Q: What does PBE give for the (001) surface plane of FeMoSi<sub>2</sub> (iron molybdenum silicide) (P2<sub>1</sub>) (film 9.4 angstroms in thickness)?
A: The density of electronic states g(E) within roughly 0.2 eV on either side of the Fermi level is 0.872 states/eV per atom, the spin polarization near the Fermi level is -18.57 % and the max. atomic spin moment m<sub>s</sub> is 1.653 μ_B.

Task: estimate the PBEsol result for Hg4SeS3 (Pmm2).
Answer: enthalpy of formation -0.18 eV per atom

Q: What does PBE give for the (11-20) surface of ScCdInO4 (R3m) (8.7 Å film)?
A: The mean NN distance is 2.102 Å, the slab thickness between the outermost nuclei is 7.505 Å and the minimum interatomic distance is 1.941 Å.

Task: estimate the PET-MAD-S 1.6 (machine-learned potential) result for the In-Au-Pd-Sn compound InAuPdSn (P3m1).
Answer: polycrystalline shear modulus in the Voigt-Reuss-Hill approximation 23.59 GPa, E<sub>VRH</sub> 65.06 GPa, single-crystal elastic constant C11 113.6 GPa, single-crystal elastic constant C12 96.47 GPa, single-crystal elastic constant C13 56.92 GPa and single-crystal elastic constant C33 157.3 GPa

Q: What does r²SCAN+rVV10 give for the (0001) surface plane of hcp ruthenium (film 17.2 angstroms in thickness)?
A: The density of electronic states g(E) within roughly 0.2 eV on either side of the Fermi level is 0.926 states/eV per atom.

Task: estimate the LDA result for the (100) surface plane of antimony telluride (Immm) (film 4.3 angstroms in thickness) (remark: doubtful).
Answer: density of electronic states g(E) within roughly 0.2 eV on either side of the Fermi level 0.495 states/eV per atom

Task: estimate the SevenNet-l3i5 (machine-learned potential) result for the Co-Pt-Cu compound CoPtCu (P3m1).
Answer: min. optical phonon freq. at Γ (imag. as negative) 74.70 1/cm

Task: estimate the PBEsol result for As substituting for S (site 2 of 5) in Hg8S5Se3 (P3m1) (6.67% As).
Answer: cell parameter a 4.226 Å, lattice parameter c 27.74 Å, ⟨d⟩ from the doped site to its 4 NNs 2.544 Å and volume change per atom 0.326 %

Task: estimate the r2SCAN result for TaNbO5 (P21/m).
Answer: volume per atom 13.9 A^3/atom

Q: What does SevenNet-0 (machine-learned potential) give for the neutral v<sub>Hf</sub> defect in Hf<sub>2</sub>Zr<sub>3</sub>N<sub>5</sub> (hafnium zirconium nitride) (C2/m) (30-atom host supercell, chemical potentials taken from the elemental phases)?
A: The formation energy is 2.80 eV.

Q: What does MS2 give for the (100) surface plane of KLiZnS<sub>2</sub> (potassium lithium zinc sulfide) (I-4m2) (film 3.9 angstroms in thickness)?
A: The ionization potential is 4.92 eV.

Task: estimate the PBEsol result for the Sb<sub>Zr</sub> defect in K<sub>2</sub>ZrWO<sub>6</sub> (potassium zirconium tungsten oxide) (P4/mmm) (1 in every 4 substituted).
Answer: cell parameter a 4.001 Å, lattice parameter c 8.098 Å, ⟨d⟩ from the doped site to its 6 NNs 2.001 Å and volume change per atom -1.865 %

Q: What does PBEsol give for zinc-blende GaP (F-43m)?
A: The cell parameter a is 5.435 Å, the density is 4.165 g/cm^3, the mean NN distance is 2.354 Å and the minimum interatomic distance is 2.354 Å.
Experimentally, it has a = 5.451 Å (zincblende, 298 K) and a density of 4.13 g/cm³ (zincblende, 300 K).

Task: estimate the LDA result for a neutral Si vacancy (4-fold site) in GeSi5N8 (R-3m) (28-atom cell, from the pure elements) (remark: doubtful: it includes the strain energy of another functional's geometry).
Answer: formation energy 10.48 eV

Q: What does PBE give for the neutral v<sub>Ga</sub> defect in GaAl<sub>3</sub>O<sub>6</sub> (gallium aluminum oxide) (R3) (40 atoms per supercell)?
A: The calculated largest spacing between adjacent energy levels near the Fermi level is 4.262 eV and the calculated HOMO-LUMO gap is 0.000 eV.
Measurements on GaAl3O6 (alloy, R-3c) find a band gap of 7.88 eV (film, XPS energy-loss onset).

Task: estimate the PBEsol result for the (100) surface plane of tetragonal barium metaplumbate (I4/mcm) (film 12.0 angstroms in thickness).
Answer: mean NN distance 2.229 Å, slab thickness between the outermost nuclei 11.20 Å and minimum interatomic distance 2.028 Å

Q: What does PBEsol give for Al<sub>2</sub>AsPO<sub>8</sub> (I-4)?
A: The electron band mass is 0.71 m₀.

Q: What does MACE-MPA-0 (machine-learned potential) give for the Co-Pd compound Co<sub>6</sub>Pd (C2/m)?
A: The compression modulus is 191 GPa.

Task: estimate the SevenNet-l3i5 (machine-learned potential) result for lithium tantalate (R-3c).
Answer: volume per atom 11.0 A^3/atom
Measurements on LiTaO3 (R3c) find a volume of 10.57 Å³/atom (293 K, diffraction).

Q: What does PBEsol give for the (001) surface plane of Ba<sub>2</sub>ZnO<sub>3</sub> (barium zinc oxide) (C2/c) (film 12.4 angstroms in thickness)?
A: The calculated E<sub>g</sub> (direct) is 2.459 eV.

Q: What does PBEsol give for the (110) surface plane of Mg<sub>2</sub>SnZnO<sub>4</sub> (magnesium tin zinc oxide) (I4mm) (film 6.5 angstroms in thickness)?
A: The calculated band gap E<sub>g</sub> is 1.84 eV.

Q: What does optB88-vdW give for the Fe-Pt-Ni compound FePt<sub>2</sub>Ni (Pmmm)?
A: The density of electronic states g(E) within roughly 0.2 eV on either side of the Fermi level is 1.052 states/eV per atom, the average v<sub>F</sub> is 3.167 10⁵ m/s, the spin polarization near the Fermi level is -31.66 % and the max. atomic spin moment m<sub>s</sub> is 2.978 μ_B.

Q: What does PBE give for In substituting for Al in PtCuAl4 (I422) (1 in 16)?
A: The density of electronic states g(E) within roughly 0.4 eV on either side of the Fermi level is 0.374 states/eV per atom.

Task: estimate the r2SCAN result for SnGe (tin germanide) (Imm2) (remark: doubtful).
Answer: density of electronic states g(E) within roughly 0.4 eV on either side of the Fermi level 0.094 states/eV per atom